We ran PET-OMat-S (machine-learned potential) on PtCuPS2 (No. 36) and found that its shear modulus (Hill average) is 52.87 GPa, its Young's modulus (Hill average) is 137.1 GPa, its Poisson's ratio (Hill average) is 0.297, its longitudinal speed of sound in a polycrystal is 5.130 km/s, its transverse speed of sound in a polycrystal is 2.757 km/s and its elastic Debye temperature is 357.2 K.
We ran r²SCAN+SOC on HfZrTa2Si2 (No. 8) and found that its formation energy is -0.7 eV/atom.
When Ba2GaNbO6 (No. 225) (-3% equibiaxial strain in (111)) is calculated with HISS, the calculated smallest direct gap is 5.551 eV.
When Cs2Na2Mg4Sb3As (No. 107) is calculated with GGA-PBEsol, the highest zone-centre vibration of the computed cell is 306.3 cm⁻¹ and the energy of mixing from CsNaMg2Sb2 and CsNaMg2As2 in the P4mm structure is 13.85 meV/atom.
We ran optB88-vdW on CaScSb (No. 129) and found that its density of states within about 0.2 eV of the Fermi level is 1.073 states/eV per atom.
When ZrHf2SSe5 (P3m1) (at 0.5 GPa) is calculated with r²SCAN+rVV10, the volume is 24 Å³/atom.
When Hf2Zr2Se3S2Te3 (Pm) is calculated with r²SCAN+D3(BJ), the mean distance from S to its 3 nearest neighbours is 2.550 Å and the mean distance from Se to its 3 nearest neighbours is 2.685 Å.
We ran HSE06 hybrid DFT on Sc2CoAg (No. 123) (at a pressure of 6 GPa) and found that its calculated band gap is 0.0 eV.
We ran HSE06 hybrid DFT on HgCdC4N4S4 (No. 82) and found that its calculated smallest direct gap is 3.728 eV. In experiments on it, the band gap is 3.27 eV.
When PbSnSSe (No. 11) is calculated with PET-OMAD-S (machine-learned potential), the bulk modulus is 52 GPa.
We ran DFT-LDA on HfPdZn4 (P6/mmm) (remark: doubtful: it includes the strain energy of another functional's geometry) and found that its formation energy is -0.3 eV/atom.
We ran r2SCAN meta-GGA on BaAl2O4 (Ama2) (+2% biaxial strain in the (001) plane, other dimensions held) and found that its calculated band gap is 4.4 eV. When unstrained BaAl2O4 (P63) is measured, the band gap is 5.8 eV (approximate).
When Zr2VIn3 (R-3m) is calculated with GGA-PBEsol, the formation energy is -0.1 eV/atom.
We ran r²SCAN+SOC on Sr2ZnCd3Sn2Si2 (C2) and found that its density of states within about 0.2 eV of the Fermi level is 0.219 states/eV per atom.
We ran DFT-LDA on Hg2Cu3S3Te2 (No. 160) (remark: doubtful: it includes the strain energy of another functional's geometry) and found that its formation energy is -0.1 eV/atom.
When Zr4AgSnC2 (No. 187) is calculated with MACE-MPA-0 (machine-learned potential), the volume is 18 Å³/atom.
When SnGe3SSe3 (R3m) is calculated with r2SCAN meta-GGA (remark: doubtful: it relaxed to a cell whose proportions differ from the given one's by over 8%), the mean electron effective mass is 0.26 m_e.
When SrZn2O3 (No. 71) (-4.5% equibiaxial strain in (001)) is calculated with MACE-MPA-0 (machine-learned potential), the volume is 12 Å³/atom.
When Ga5AlPBi5 (P3m1) is calculated with PET-OMat-S (machine-learned potential), the formation energy is 0.0 eV/atom.
We ran rVV10 on ZnAsI (No. 63) and found that its lowest optical phonon at the zone centre (negative if imaginary) is 27.01 cm⁻¹.
When ordered Si0.5Ge0.5 (No. 156) (at a pressure of 3 GPa) is calculated with PET-OMAD-S (machine-learned potential) (remark: without LO-TO splitting), the highest zone-center phonon frequency is 417 cm-1. Measurements on Si0.5Ge0.5 (diamond-type random alloy, Fd-3m) find a highest zone-centre phonon of 490 cm⁻¹ (film, 300 K, Raman scattering).
When BaYNi2Si2 (P4mm) is calculated with PBEsol+DMFT, the largest lasting moment of a d shell in the paramagnet is 0.054 μB, the largest instantaneous moment of a d shell is 0.978 μB and the mass enhancement of the quasiparticles is 1.119.
When MgCd6O7 (No. 44) is calculated with GGA-PBEsol, the volume is 15 Å³/atom.
When BaCo2Sb2 (Fmmm) is calculated with HSE06 hybrid DFT, the net magnetic moment is 0.7 μB/atom.